compound, space group, case, method, computed lowest direct band-gap energy E_dir [eV], experiment
Sr2ZnO2Br2, C2/m, "(100) biaxial strain, ε = +1%", hybrid DFT (HSE06), 5.120, -
YSH, P-6m2, -, hybrid DFT (HSE06), 3.075, -
BP, R-3m, -, QSGW, 3.385, "BP (F-43m): smallest direct gap = 4.25 eV (film, photo- and electroreflectance)"
Hg2V2O7, C2/m, -, M08-SO, 6.544, -